Calculated properties

With rigid-ion Morse (force field), we obtain for Li8SnO6 (octalithium stannate) [No. 185] (remark: without LO-TO splitting) a highest optical phonon frequency at Γ of 801 cm⁻¹.
Calculations on In2TeS [No. 46] with DFT-PBEsol (remark: without LO-TO splitting) yield a highest optical phonon frequency at Γ of 297 cm⁻¹.
Calculations on VN (vanadium(III) nitride) [No. 194] (-1% (0001) biaxial strain) with PET-OMat-S (machine-learned potential) (remark: without LO-TO splitting) yield a highest optical phonon frequency at Γ of 654 cm⁻¹.
Calculations on PtCo3Si4 [No. 146] with PET-OMat-S (machine-learned potential) (remark: without LO-TO splitting) yield a highest optical phonon frequency at Γ of 393 cm⁻¹.
With DFT-r2SCAN, we obtain for Ge3N4 [P31c] (remark: without LO-TO splitting) a highest optical phonon frequency at Γ of 900 cm⁻¹. When Ge3N4 (Fd-3m) is measured, the highest zone-centre phonon is 856 cm⁻¹ (powder, Raman spectroscopy).
Calculations on TaNbV2O10 [Pm] with SevenNet-0 (machine-learned potential) (remark: without LO-TO splitting) yield a highest optical phonon frequency at Γ of 909 cm⁻¹.
With Tersoff (force field), we obtain for GeSi7 [Amm2] (+1% uniaxial strain along [001], other dimensions held) (remark: without LO-TO splitting) a highest optical phonon frequency at Γ of 521 cm⁻¹.
With PET-OMAD-S (machine-learned potential), we obtain for AlGaInP3 [No. 44] (remark: without LO-TO splitting) a highest optical phonon frequency at Γ of 422 cm⁻¹.
With PET-OMat-S (machine-learned potential), we obtain for IrCu5MoW [No. 38] (remark: without LO-TO splitting) a highest optical phonon frequency at Γ of 231 cm⁻¹.
Calculations on HfZrO4 (hafnium zirconate) [No. 115] with vdW-DF-cx (remark: without LO-TO splitting) yield a highest optical phonon frequency at Γ of 658 cm⁻¹.
With SevenNet-0+D3(BJ) (machine-learned potential), we obtain for AgRbS [No. 139] (remark: without LO-TO splitting) a highest optical phonon frequency at Γ of 334 cm⁻¹.
With DFT (LDA), we obtain for TaBiBa2O6 [No. 87] (uniaxial ε_[001] = +2.4%, ε_⊥ = 0) (remark: without LO-TO splitting) a highest optical phonon frequency at Γ of 758 cm⁻¹.
With PBE+D3, we obtain for beta-indium(II) selenide (-0.8% (0001) biaxial strain) (remark: without LO-TO splitting) a highest optical phonon frequency at Γ of 230 cm⁻¹. In experiments on unstrained InSe (P63/mmc), the highest zone-centre phonon is 226.7 cm⁻¹ (single crystal, Raman).
Calculations on Zn3Mg2O5 [No. 8] with rigid-ion Morse (force field) (remark: without LO-TO splitting) yield a highest optical phonon frequency at Γ of 656 cm⁻¹.
With CHGNet 0.3.0 (machine-learned potential), we obtain for HfSnO2 [P321] (remark: doubtful: it relaxed to a cell whose proportions differ from the given one's by over 8%; without LO-TO splitting) a highest optical phonon frequency at Γ of 787 cm⁻¹.
With RPBE, we obtain for w-boron nitride (remark: without LO-TO splitting) a highest optical phonon frequency at Γ of 1115 cm⁻¹. In experiments on BN (hexagonal, P63/mmc), the highest zone-centre phonon is 1370 cm⁻¹ (Lorentz oscillator parameters from literature infrared data).